DFT results

LAK run on Cs2Hg3S4 (#72) finished: cell parameter a = 6.398 angstrom, b lattice parameter = 12.068 angstrom, c-axis length = 14.626 angstrom; vs experiment: a = 6.278, b = 11.601, c = 14.431 Å (293 K, diffraction, on the paper's own axes)
BLYP run on 1T-PtS2 (remark: it relaxed far from the starting structure) finished: cell parameter a = 3.640 angstrom, c-axis length = 10.789 angstrom; vs experiment: a = 3.544, c = 5.029 Å (CdI2 type)
DFT-PBE run on hexagonal InO3Tb (#185) finished: cell parameter a = 6.377 angstrom, c-axis length = 12.379 angstrom; vs experiment: a = 6.309, c = 12.307 Å (273 K, diffraction)
vdW-DF2 run on kagome Bi5CsTi3 finished: cell parameter a = 5.979 angstrom, c-axis length = 10.008 angstrom
rev-vdW-DF2 run on half-Heusler LiCdP (F-43m) finished: cell parameter a = 6.091 angstrom; vs experiment: a = 6.1 Å (MgAgAs type)
HSE06+D3 run on Li2Pd3B (P4332) finished: cell parameter a = 6.651 angstrom; vs experiment: a = 6.7 Å (polycrystal, electron diffraction)
vdW-DF2 run on AlCuTe2 (#122) finished: cell parameter a = 6.282 angstrom, c-axis length = 12.388 angstrom; vs experiment: a = 5.976, c = 11.8 Å (chalcopyrite, 298 K)
B3LYP run on rock salt AgCl (#225) finished: cell parameter a = 5.718 angstrom; vs experiment: a = 5.54 Å
BLYP run on schreibersite (Fe3P) finished: cell parameter a = 9.217 angstrom, c-axis length = 4.445 angstrom; vs experiment: a = 9.107, c = 4.46 Å (tetragonal)
OFR2 run on σ-AlTa2 finished: cell parameter a = 9.853 angstrom, c-axis length = 5.164 angstrom; vs experiment: a = 9.828, c = 5.232 Å (Nb2Al type)
r²SCAN+D3 run on MnV2O4 (Fd-3m) (remark: D3 may have made this false) finished: cell parameter a = 8.438 angstrom; vs experiment: a = 8.51 Å (spinel)
r²SCAN0 run on A15 IrNb3 finished: cell parameter a = 5.128 angstrom; vs experiment: a = 5.131 Å (A15, 298 K)